DFT results

- Y3MgCu4 (R-3m): r²SCAN formation energy from the elements -0.18 eV atom⁻¹
- Ti5TaC3 (C2/m), interstitial He (He(i)): r²SCAN binding energy of a single interstitial He atom -2.32 eV, partial atomic volume of a single added He atom 2.5 Å3, ΔM_tot of the cell on adding one He atom 0.00 Bohr magnetons
- (011)-oriented CrFeSb4 surface (P2/m): r²SCAN adsorption energy of intact NH3 (r²SCAN) -0.84 eV
- (111)-oriented Er2Co2Sn surface (Cmmm): r²SCAN workfunction 3.96 eV
- triclinic NiV2O6: r2SCAN+U (remark: the magnetic order is undecided) largest local moment 1.67 Bohr magnetons, net magnetization 0.24 T, FM stabilisation energy against the most favourable competing order -1 meV per magnetic atom
- spinel CdCr2O4 (Fd-3m): r²SCAN formation energy from the elements -2.15 eV atom⁻¹
- (011)-oriented K2PtTe2 surface (Immm): r2SCAN+rVV10 EA (semi-local DFT) 2.57 eV, semilocal IP 3.57 eV
- α-Zr2O(PO4)2: HSE theoretical band gap 6.05 eV
- (110)-oriented Sr2F5 surface (Ibam): r²SCAN γ_surf 0.57 J/m²
- (111)-oriented ScPdPt6 surface (P4/mmm): r²SCAN workfunction 4.76 eV
- Ba2RhZn (P63/mmc): r2SCAN+rVV10 (remark: the magnetic order is undecided) magnetic moment per atom 0.14 μB per atom
- PbSe2 (P63mc): vdW-DF-cx formation energy from the elements -0.09 eV atom⁻¹
- Pt7MoN16 (R-3): r²SCAN magnetic moment per atom 0.10 μB per atom
- Ag8Cd15Ga8SnS32 (P1): HSEsol volume per atom 22.9 Å^3/atom
- orthorhombic antiperovskite Sr3SiO: r2SCAN+rVV10 volume per atom 25.3 Å^3/atom; vs lab value: volume 25.54 Å³/atom (diffraction)
- Pd5GaAs (P4/mmm), (100) surface: r²SCAN (remark: on (100), with the saddle 0.33 eV below the gas) H2S dissociation barrier starting from the gas-phase molecule at the r2SCAN level 0.00 eV
- Li4Ba3Sn8 (C2/m): r2SCAN+rVV10 shear elastic modulus 24 GPa, modulus of elasticity 58 GPa
- Y3ZnN (Pnma), (010) surface: r²SCAN γ_surf 1.28 J/m²
- SrZn3Ga (I-4m2): r²SCAN shear elastic modulus 31 GPa, modulus of elasticity 79 GPa
- Hf3Sb3H (Cmcm), no spin: r²SCAN formation energy from the elements -0.64 eV atom⁻¹
- Ba3Pt8Tl (R3m): r²SCAN incompressibility 122 GPa
- (0001)-oriented hexagonal Ni3In surface: r²SCAN (remark: on (0001), nearest to Ni) activation barrier Ea for H2S(ads) dissociation calculated with the r2SCAN functional 0.12 eV, TS energy for H2S bond scission calculated with the r2SCAN meta-GGA -0.732 eV
- Er2CI2 (P-3m1): r2SCAN+D4 elongation of the equilibrium crystal habit 1, ECS flatness 3.81, relative area of the most exposed facet family in the Wulff construction 65 %, Wulff-averaged surface energy 0.21 J/m², nanoparticle formation energy (size 5 nm) -1.159 eV atom⁻¹
- BaBi3 (Pm-3m): r²SCAN formation energy from the elements -0.53 eV atom⁻¹
- CaAg2Bi2 (Cmcm), neutral missing Ca atom (V(Ca)), Ca-rich limit: r²SCAN defect formation enthalpy ΔHf 2.94 eV
- AgCuZnSnTe4 (I-4), (100) surface: r²SCAN γ_surf 0.48 J/m²
- Ca3TeO6 (P21/c): DD-r2SCANH with spin-orbit coupling theoretical band gap 7.02 eV
- HfZrO4 (P-4m2): r²SCAN magnetic moment per atom 0.00 μB per atom
- BaSiO3 (P21/c): r²SCAN calculated density 4.59 g/cm³, formation energy ΔEcp relative to the most competing phases 25 meV atom⁻¹, energy of cohesion 6.26 eV atom⁻¹; vs lab value: BaSiO3 (P212121): density 4.4 g/cm³
- Sc2MgN (P63/mmc), non-spin-polarized: r²SCAN formation energy from the elements -1.06 eV atom⁻¹
- β-Ga2O3 (C2/m), Au on Ga's site: r2SCAN, against HSE06's band edges donor CTL below the CB minimum 1.93 eV, defect acceptor level above the valence band edge 3.26 eV, deepest defect level measured from the nearest band edge 1.93 eV
- BiSc4Te3 (I4/mmm): r²SCAN elongation of the equilibrium crystal habit 1, ECS flatness 1.168, relative area of the most exposed facet family in the Wulff construction 63 %, Wulff-averaged surface energy 0.40 J/m², nanoparticle formation energy (size 5 nm) -1.071 eV atom⁻¹, Wulff crystal sphericity 0.80